{"compound": "CaCo2As2", "space_group": "I4/mmm", "system": "neutral As vacancy, 25-atom cell, from the pure elements", "method": "SevenNet-0 (machine-learned potential)", "E_f [eV]": 2.20}
{"compound": "TaNbC", "system": "(11-20)-cut slab, about 9 Å thick, with W for the outermost Ta", "method": "DFT-r2SCAN", "work function [eV]": 3.72}
{"compound": "In3Ga3As2P4", "space_group": "Cm", "method": "PBE+D3(BJ)", "me* [m₀]": 0.05}
{"compound": "PtAs2", "space_group": "Pa-3", "method": "DFT-PBEsol", "calculated band-gap energy [eV]": 0.22, "experiment": "band gap 0.8 eV (thermal gap)"}
{"compound": "gamma-GaSe", "space_group": "R3m", "system": "sheet, 2 layers", "method": "HSE06@PBE", "IP [eV]": 5.85, "experiment": "GaSe (P-6m2): ionisation energy 5.4 eV (ultraviolet photoemission in ultrahigh vacuum)"}
{"compound": "ScInN2", "space_group": "P3m1", "system": "(11-20) surface plane, 3.5 Å film", "method": "DFT-PBE", "IP [eV]": 4.47}
{"compound": "Au4Al", "space_group": "R-3m", "system": "(10-11) surface plane, 7.7 Å film", "method": "DFT-PBEsol", "surface formation energy [J/m^2]": 1.01}
{"compound": "In2Ga3As4Sb", "space_group": "R3m", "system": "(11-20) surface plane, 6.3 Å film", "method": "DFT-r2SCAN", "IP [eV]": 5.13}
{"compound": "PtPdSi", "space_group": "C2/m", "system": "In_Pd, 1 in 8", "method": "DFT-PBE", "remark": "doubtful: it includes the strain energy of another functional's geometry", "energy of substitution [eV]": 2.36}
{"compound": "BeTeO4", "space_group": "I-4", "system": "B_Be, 1 in 5", "method": "DFT-r2SCAN", "energy of substitution [eV]": 1.68}
{"compound": "rock-salt InN", "system": "(110) surface plane, 6.6 Å film", "method": "DFT-PBEsol", "⟨dNN⟩ [Å]": 2.211, "film thickness (nucleus to nucleus) [Å]": 4.820, "shortest interatomic contact [Å]": 2.181}
{"compound": "Ti4ZnSnN2", "space_group": "P-6m2", "system": "V_N[0], 32-atom cell", "method": "DFT (LDA)", "density of electronic states g(E) within roughly 0.4 eV on either side of the Fermi level [states/eV per atom]": 0.622}
{"compound": "β-NiAl", "system": "(110) surface plane, 10.2 Å film", "method": "DFT (LDA)", "work function [eV]": 4.87, "experiment": "work function 4.8 eV (single crystal, (110) face)"}
{"compound": "HfTi2N3", "space_group": "I4/mmm", "system": "neutral Ti vacancy, 30-atom cell, from the pure elements", "method": "SevenNet-l3i5 (machine-learned potential)", "E_f [eV]": 2.78}
{"compound": "Ni4AuCuSn2", "space_group": "R-3m", "system": "Al_Ni (next to 3 Au, 1 Cu, 6 Ni and 4 Sn), 1 in 16", "method": "DFT-r2SCAN", "density of electronic states g(E) within roughly 0.4 eV on either side of the Fermi level [states/eV per atom]": 0.466}
{"compound": "Ta3NbC4", "space_group": "Cmmm", "system": "Pb_Ta (site 2 of 2), 1 in 12", "method": "DFT-PBEsol", "energy of substitution [eV]": 7.98}
{"compound": "YScInN3", "space_group": "Cm", "system": "C_N (site 2 of 6), 1 in 12", "method": "DFT-PBEsol", "net spin magnetic moment per cell [μ_B]": 0.917, "maximum local spin moment [μ_B]": 0.280}
{"compound": "Ga2SeS", "space_group": "Pmn21", "method": "GLLB-SC", "calculated band-gap energy [eV]": 2.35}
{"compound": "CdPbSn2Cl8", "system": "2D sheet", "method": "DFT-PBE", "⟨dNN⟩ [Å]": 2.774, "separation of the outermost nuclei along the surface normal [Å]": 3.094, "a-axis length [Å]": 8.436, "b-axis lattice constant [Å]": 14.61, "mean interatomic distance between lead and its 6 nearest neighbouring atoms [Å]": 2.927, "mean interatomic distance between cadmium and its 6 nearest neighbouring atoms [Å]": 2.699}
{"compound": "WMoSi4", "space_group": "C2/m", "system": "(100) surface plane, 12.1 Å film", "method": "DFT-PBEsol", "density of electronic states g(E) within roughly 0.2 eV on either side of the Fermi level [states/eV per atom]": 0.447}
{"compound": "CuAl2-type Ta2Ni", "space_group": "I4/mcm", "method": "DFT-PBE", "atomic volume [Å^3/atom]": 15.7, "experiment": "volume 15.55 Å³/atom (diffraction)"}
{"compound": "SnBiSbTe4", "space_group": "R3m", "system": "2D sheet, 2 layers", "method": "DFT (LDA)", "cleavage energy [J/m^2]": 0.29}
{"compound": "zinc-blende AlAs", "space_group": "F-43m", "system": "neutral Al-on-As antisite, 54-atom cell, Al-rich", "method": "DFT-PBE", "remark": "doubtful", "E_f [eV]": 2.56}
{"compound": "CoAgAl2", "space_group": "P4/mmm", "method": "DFT-PBEsol", "ΔHf [eV per atom]": -0.36}